1. RbNa2NbO4 (I-42m): r2SCAN shear modulus (Hill average) 19.59 GPa, Young's modulus (Hill average) 50.99 GPa, elastic constant C11 96.55 GPa, elastic constant C12 28.92 GPa, elastic constant C13 27.39 GPa
2. Y2Zn6Mg (P-3m1): PET-MAD-S 1.6 (machine-learned potential) shear modulus (Hill average) 21.81 GPa, Young's modulus (Hill average) 58.93 GPa, elastic constant C11 90.24 GPa, elastic constant C12 45.69 GPa, elastic constant C13 54.31 GPa, elastic constant C33 110.1 GPa
3. CuY3N (Pm-3m): PET-MAD-S 1.6 (machine-learned potential) shear modulus (Hill average) 51.35 GPa, Young's modulus (Hill average) 128.2 GPa, elastic constant C11 161.2 GPa, elastic constant C12 46.49 GPa, elastic constant C44 47.69 GPa, Poisson's ratio (Hill average) 0.248
4. CdTlPSe (R3m): PBEsol shear modulus (Hill average) 20.10 GPa, Young's modulus (Hill average) 53.56 GPa, elastic constant C11 86.72 GPa, elastic constant C12 39.68 GPa, elastic constant C13 33.56 GPa, elastic constant C33 91.93 GPa
5. La4Ga2Si5Ge (C2): SevenNet-0 (machine-learned potential) shear modulus (Hill average) 20.05 GPa, Young's modulus (Hill average) 55.08 GPa, highest zone-centre vibration of the computed cell 311.0 cm⁻¹, energy of mixing from La2GaSi3 and La2GaGe3 in the Imm2 structure 6.905 meV/atom, Poisson's ratio (Hill average) 0.374, longitudinal speed of sound in a polycrystal 4.217 km/s
6. Ti4RhPd (P4/mmm): MACE-MPA-0 (machine-learned potential) shear modulus (Hill average) 65.36 GPa, Young's modulus (Hill average) 174.0 GPa, elastic constant C11 253.7 GPa, elastic constant C12 126.3 GPa, elastic constant C13 140.3 GPa, elastic constant C33 227.1 GPa
7. NbCr2C2 (R-3m): MACE-MPA-0 (machine-learned potential) shear modulus (Hill average) 101.7 GPa, Young's modulus (Hill average) 267.4 GPa, elastic constant C11 431.5 GPa, elastic constant C12 123.0 GPa, elastic constant C13 160.6 GPa, elastic constant C33 414.3 GPa
8. Mg2Au3Sb (P-3m1): PET-MAD-S 1.6 (machine-learned potential) shear modulus (Hill average) 11.52 GPa, Young's modulus (Hill average) 32.86 GPa, elastic constant C11 118.9 GPa, elastic constant C12 64.47 GPa, elastic constant C13 62.95 GPa, elastic constant C33 73.96 GPa
9. NaLiH2S2 (C2): PET-OMAD-S (machine-learned potential) shear modulus (Hill average) 7.74 GPa, Young's modulus (Hill average) 20.36 GPa, Poisson's ratio (Hill average) 0.316, longitudinal speed of sound in a polycrystal 4.411 km/s, transverse speed of sound in a polycrystal 2.287 km/s, elastic Debye temperature 290.9 K
10. V2AgCu (P4mm): PET-MAD-S 1.6 (machine-learned potential) shear modulus (Hill average) 50.70 GPa, Young's modulus (Hill average) 136.5 GPa, elastic constant C11 187.7 GPa, elastic constant C12 145.8 GPa, elastic constant C13 123.2 GPa, elastic constant C33 177.3 GPa
11. Sr4Mg4SiGe3 (Pm): PBEsol shear modulus (Hill average) 34.26 GPa, Young's modulus (Hill average) 81.84 GPa, highest zone-centre vibration of the computed cell 264.1 cm⁻¹, energy of mixing from SrMgSi and SrMgGe in the Pnma structure 0.078 meV/atom, Poisson's ratio (Hill average) 0.195, longitudinal speed of sound in a polycrystal 4.850 km/s
12. YScN2 (Pmmn): PET-OMat-S+D3(BJ) (machine-learned potential) shear modulus (Hill average) 136.1 GPa, Young's modulus (Hill average) 325.0 GPa, Poisson's ratio (Hill average) 0.194, longitudinal speed of sound in a polycrystal 8.272 km/s, transverse speed of sound in a polycrystal 5.095 km/s, elastic Debye temperature 715.1 K
13. t-HfO2, pressure: 2.5 GPa: PBEsol shear modulus (Hill average) 86.79 GPa, Young's modulus (Hill average) 230.2 GPa, elastic constant C11 418.5 GPa, elastic constant C12 255.0 GPa, elastic constant C13 79.80 GPa; vs expt.: HfO2 (P21/c) at ambient pressure: shear modulus 109.2 GPa (powder, sonic resonance at room temperature); HfO2 (phase not stated) at ambient pressure: Young's modulus 220 GPa
14. Ba2IrH5 (I4mm): PBEsol shear modulus (Hill average) 18.42 GPa, Young's modulus (Hill average) 47.75 GPa, elastic constant C11 58.39 GPa, elastic constant C12 31.17 GPa, elastic constant C13 24.99 GPa
15. SrPb2Te3 (P-3m1): PET-MAD-S 1.6 (machine-learned potential) shear modulus (Hill average) 21.59 GPa, Young's modulus (Hill average) 54.57 GPa, elastic constant C11 65.79 GPa, elastic constant C12 19.78 GPa, elastic constant C13 30.08 GPa, elastic constant C33 54.98 GPa
16. Li2MgTiSe4 (P2/m): PET-OMAD-S+D3(BJ) (machine-learned potential) shear modulus (Hill average) 34.35 GPa, Young's modulus (Hill average) 84.73 GPa, Poisson's ratio (Hill average) 0.233, longitudinal speed of sound in a polycrystal 4.596 km/s, transverse speed of sound in a polycrystal 2.711 km/s, elastic Debye temperature 342.2 K
17. YScAl2N4 (C2/m): PET-OMat-S+D3(BJ) (machine-learned potential) shear modulus (Hill average) 114.7 GPa, Young's modulus (Hill average) 289.2 GPa, Poisson's ratio (Hill average) 0.261, longitudinal speed of sound in a polycrystal 8.589 km/s, transverse speed of sound in a polycrystal 4.883 km/s, elastic Debye temperature 737.4 K
18. Al2CS (I-42d): PET-OMAD-S (machine-learned potential) shear modulus (Hill average) 65.52 GPa, Young's modulus (Hill average) 164.7 GPa, elastic constant C11 172.1 GPa, elastic constant C12 78.19 GPa, elastic constant C13 87.06 GPa, elastic constant C33 166.2 GPa
19. Al2B4As3Sb3 (P3m1): PBEsol shear modulus (Hill average) 62.65 GPa, Young's modulus (Hill average) 153.4 GPa, elastic constant C11 183.4 GPa, elastic constant C12 44.40 GPa, elastic constant C13 40.35 GPa
20. Mg3Zn2Se5 (I-4m2): PET-MAD-S 1.6 (machine-learned potential) shear modulus (Hill average) 21.35 GPa, Young's modulus (Hill average) 56.33 GPa, elastic constant C11 87.99 GPa, elastic constant C12 23.87 GPa, elastic constant C13 43.04 GPa, elastic constant C33 72.41 GPa
21. K2SrMgBi2 (P-4m2): PBEsol shear modulus (Hill average) 9.82 GPa, Young's modulus (Hill average) 25.02 GPa, elastic constant C11 35.60 GPa, elastic constant C12 9.25 GPa, elastic constant C13 11.37 GPa
22. TbGeBi (Cmcm): SevenNet-l3i5 (machine-learned potential) shear modulus (Hill average) 23.45 GPa, Young's modulus (Hill average) 62.51 GPa, Poisson's ratio (Hill average) 0.333, longitudinal speed of sound in a polycrystal 3.173 km/s, transverse speed of sound in a polycrystal 1.589 km/s, elastic Debye temperature 178.6 K
23. CsKGeCl6 (F-43m): PBEsol shear modulus (Hill average) 6.63 GPa, Young's modulus (Hill average) 16.91 GPa, highest zone-centre vibration of the computed cell 299.1 cm⁻¹, energy of mixing from K2GeCl6 and Cs2GeCl6 in the I4/m structure 6.322 meV/atom, Poisson's ratio (Hill average) 0.276, longitudinal speed of sound in a polycrystal 2.651 km/s
24. Ba2Sc2AsP (Imma): MACE-MPA-0 (machine-learned potential) shear modulus (Hill average) 11.90 GPa, Young's modulus (Hill average) 32.17 GPa, highest zone-centre vibration of the computed cell 257.9 cm⁻¹, energy of mixing from BaScAs and BaScP in the P4/nmm structure -6.159 meV/atom, Poisson's ratio (Hill average) 0.352, longitudinal speed of sound in a polycrystal 3.644 km/s
25. Mg3Au2Ag (P4/mmm): SevenNet-l3i5 (machine-learned potential) shear modulus (Hill average) 10.40 GPa, Young's modulus (Hill average) 29.84 GPa, elastic constant C11 83.09 GPa, elastic constant C12 75.39 GPa, elastic constant C13 73.78 GPa, elastic constant C33 77.48 GPa
26. AgCo2BO4 (I-42m): PBEsol (remark: not the ground state) shear modulus (Hill average) 41.69 GPa, Young's modulus (Hill average) 115.8 GPa, elastic constant C11 228.1 GPa, elastic constant C12 170.6 GPa, elastic constant C13 152.5 GPa, elastic constant C33 184.4 GPa
27. Ca2Cd2SiGe (Imma): PBEsol shear modulus (Hill average) 34.43 GPa, Young's modulus (Hill average) 85.57 GPa, highest zone-centre vibration of the computed cell 243.1 cm⁻¹, energy of mixing from CaCdGe and CaCdSi in the P4/nmm structure 0.263 meV/atom, Poisson's ratio (Hill average) 0.242, longitudinal speed of sound in a polycrystal 4.529 km/s
28. Cs4Cu4Te3Se (Cm): PBEsol shear modulus (Hill average) 5.08 GPa, Young's modulus (Hill average) 13.55 GPa, highest zone-centre vibration of the computed cell 312.2 cm⁻¹, energy of mixing from CsCuSe and CsCuTe in the Cmcm structure 3.236 meV/atom, Poisson's ratio (Hill average) 0.334, longitudinal speed of sound in a polycrystal 2.148 km/s
29. FrK3I4 (Cmmm): PET-MAD-S 1.6 (machine-learned potential) shear modulus (Hill average) 5.61 GPa, Young's modulus (Hill average) 14.27 GPa, Poisson's ratio (Hill average) 0.273, longitudinal speed of sound in a polycrystal 2.248 km/s, transverse speed of sound in a polycrystal 1.257 km/s, elastic Debye temperature 113.4 K
30. ZrPdGa (P-6m2): PET-OMat-S (machine-learned potential) shear modulus (Hill average) 42.62 GPa, Young's modulus (Hill average) 114.0 GPa, elastic constant C11 223.5 GPa, elastic constant C12 108.7 GPa, elastic constant C13 93.28 GPa, elastic constant C33 108.3 GPa
31. Mn2CdZnO4 (I-42m): PET-OMat-S (machine-learned potential) (remark: not the ground state) shear modulus (Hill average) 27.82 GPa, Young's modulus (Hill average) 76.74 GPa, elastic constant C11 130.3 GPa, elastic constant C12 99.26 GPa, elastic constant C13 94.79 GPa, elastic constant C33 117.6 GPa
32. chalcopyrite CuBSe2: PBEsol shear modulus (Hill average) 52.43 GPa, Young's modulus (Hill average) 134.1 GPa, elastic constant C11 152.1 GPa, elastic constant C12 76.92 GPa, elastic constant C13 77.88 GPa